Simulation summary

ordered Hf0.8Ti0.2C (space group Immm, #71); LAK (remark: doubtful: it includes the strain energy of another functional's geometry); heat of formation -1.02 eV per atom
Au (space group Im-3m); GGA-PBE (remark: doubtful); near-Fermi-level density of states (DOS, window half-width ≈ 0.2 eV) 0.291 states/eV per atom
Li3NbS4 (space group P-43m), +0.75% biaxial strain in the (001) plane; PET-OMat-S (machine-learned potential); cell volume per atom 28.6 Å³ per atom
Hf3ZrO8 (space group Amm2), +1.5% biaxial strain in the (001) plane; SevenNet-0+D3(BJ) (machine-learned potential); strain-induced change in total energy 8.537 meV atom⁻¹; direction-averaged in-plane stress σ_ip (positive for tension) 8.108 GPa
hafnium titanium niobium nitride (HfTi2NbN4) (space group Pmm2, #25), P = 4.5 GPa; GGA-PBE; near-Fermi-level density of states (DOS, window half-width ≈ 0.2 eV) 0.395 states/eV per atom
Al1 As1 Ga1 Sb1 (space group R3m, #160), (10-10) plane strained biaxially by +1%; PET-MAD-S 1.6 (machine-learned potential); cell volume per atom 26.2 Å³ per atom
manganese sulfide (MnS) (space group Cmc21, #36); GGA-PBEsol; largest local spin magnetic moment μ_spin 3.784 μB [expt.: MnS (Fm-3m): ordered moment 4.54 μB (powder, for Mn, 4.2 K, neutron diffraction)]
intermetallic Ag3Pt (space group Pm-3m, #221), (001) plane strained biaxially by +2.25%; EAM (force field); strain-induced change in total energy 5.244 meV atom⁻¹; direction-averaged in-plane stress σ_ip (positive for tension) 2.146 GPa
intermetallic Fe9MnPtPd (space group Pm, #6); PET-OMat-S (machine-learned potential); lowest zone-center optical phonon frequency (negative if imaginary) 75.20 cm^-1
strontium aluminum niobium oxide (SrAl2NbO6) (space group I-42m, #121); r²SCAN; near-Fermi-level density of states (DOS, window half-width ≈ 0.2 eV) 0.372 states/eV per atom
HfZrTiN3 (space group P3m1), -1.5% biaxial strain in the (0001) plane; GGA-PBEsol; strain-induced change in total energy 7.318 meV atom⁻¹; direction-averaged in-plane stress σ_ip (positive for tension) -7.336 GPa
ZrVS4 (space group P-3m1); r²SCAN (remark: doubtful); near-Fermi-level density of states (DOS, window half-width ≈ 0.2 eV) 0.262 states/eV per atom; spin polarization ratio near the Fermi energy 85.47 %